How well do first-principles methods describe EuZn2Sn2 (P4/nmm)?

Lattice constant c
- calculated, PBE+U: 11.34 Å
- calculated, PBEsol: 11.13 Å
- expt.: 11.37 Å (X-ray diffraction)

Lattice constant a
- calculated, PBE+U: 4.684 Å
- calculated, PBEsol: 4.528 Å
- expt.: 4.528 Å (X-ray diffraction)